## orthorhombic BiCuZn [Cmcm], 2D sheet, 1L
HSE03 results
calculated band gap: 0.00 eV

## tetragonal CdHgMgS4Zn [I-4]
DFT (r2SCAN) results
calculated band gap: 1.76 eV

## Cs3K2AuAs2, (11-20) film, about 9 Å thick (on the ordered crystal's own axes), with Cu for the outermost Au
HISS+SOC results
calculated band gap: 0.61 eV

## FrLuS2 [R-3m]
vdW-DF-cx results
calculated band gap: 2.00 eV

## triclinic AuLa3S6 [P-1]
HISS+SOC results
calculated band gap: 2.08 eV

## orthorhombic palladium(IV) fluoride [Cmce], 2D sheet, 1L
HISS results
remark: doubtful
calculated band gap: 1.73 eV

## tetragonal Pd5SnTe2 [I4/mmm]
TASK results
calculated band gap: 0.00 eV

## monoclinic FFrO2Se [P2_1/m]
sX-LDA results
calculated band gap: 5.08 eV

## orthorhombic silicon(II) sulfide [Imma]
GW (G₀W₀@r2SCAN) results
calculated band gap: 1.32 eV

## tetragonal CuOSSc [P4/nmm]
hybrid DFT (HSE06) results
remark: doubtful: the cells may differ in a second way, such as a distortion that only some of them made, so their differences needn't come from the stated change
calculated band gap: 2.79 eV

## hexagonal AuPd2Zn6 (10-10) surface [P-62m], d_slab = 12.7 Å
DFT (r2SCAN) results
calculated band gap: 0.00 eV

## tetragonal Ga3Ti5 (101) surface [I4/mcm], d_slab = 4.4 Å
hybrid DFT (HSE06) results
calculated band gap: 0.00 eV

## BaYPt2P2 [P-3m1], (11-20) surface, 4.1 Å film
WC results
calculated band gap: 0.00 eV

## YScPd2Ga2 [P-3m1], (11-20) surface, 8.8 Å film
hybrid DFT (HSE06) results
calculated band gap: 0.00 eV

## HfCoSi [Pnma], (010) surface, 3.8 Å film
vdW-DF-C09 results
calculated band gap: 0.00 eV

## tetragonal CuGaPt2Sr (100) surface [I-4m2], d_slab = 4.2 Å
hybrid DFT (HSE06) results
calculated band gap: 0.00 eV

## monoclinic Ge2NiPd (010) surface [P2_1/m], d_slab = 3.5 Å
hybrid DFT (HSE06) results
calculated band gap: 0.00 eV

## CaCuP2 [Cmcm], (001) surface, 12.8 Å film
hybrid DFT (HSE06) results
calculated band gap: 0.00 eV

## orthorhombic strontium dioxide (100) surface [Cmcm], d_slab = 12.9 Å
DFT (LDA) results
calculated band gap: 2.36 eV

## tetragonal Ag3Zr2 (110) surface [I4/mmm], d_slab = 9.5 Å
hybrid DFT (HSE06) results
calculated band gap: 0.00 eV

## orthorhombic Al5HfRh6 [Cmmm]
DFT (r2SCAN) results
calculated band gap: 0.00 eV

## orthorhombic As2InK2Li (110) surface [Cmce], d_slab = 9.9 Å
LAK results
calculated band gap: 1.14 eV

## monoclinic As6Ca3HfSc2 (010) surface [C2/m], d_slab = 17.7 Å
DFT-PBEsol results
calculated band gap: 0.00 eV

## orthorhombic HfNb2Sn2Zr [Fmm2]
DFT-PBEsol results
calculated band gap: 0.00 eV

## tetragonal AuC2Cs (110) surface [P4/mmm], d_slab = 10.0 Å
optB88-vdW results
calculated band gap: 1.80 eV

## MgLaCuGa2 [I-4m2]
r2SCAN+SOC results
calculated band gap: 0.00 eV

## Mo2SeS3 [Pm], sheet, 3 layers
HSE06+D3 results
calculated band gap: 1.33 eV
measured: Mo2SeS3 (alloy, P63/mmc): optical gap = 1.79 eV (1 layer, photoluminescence)

## CaCdCs2I6, slab model of the (10-10) surface, ≈7-Å-thick layer
HISS results
calculated band gap: 4.09 eV

## orthorhombic Ni4PtSc [Cmmm]
vdW-DF-cx results
calculated band gap: 0.00 eV

## Y2Ir3Ga [P63/mmc], (10-10) surface, 4.7 Å film
HISS results
calculated band gap: 0.00 eV

## tetragonal C2Hf4N3Nb [I4mm]
DFT (r2SCAN) results
calculated band gap: 0.00 eV

## Fr2PdBr6 [Fm-3m], (111) surface, 6.2 Å film
hybrid DFT (HSE06) results
calculated band gap: 2.21 eV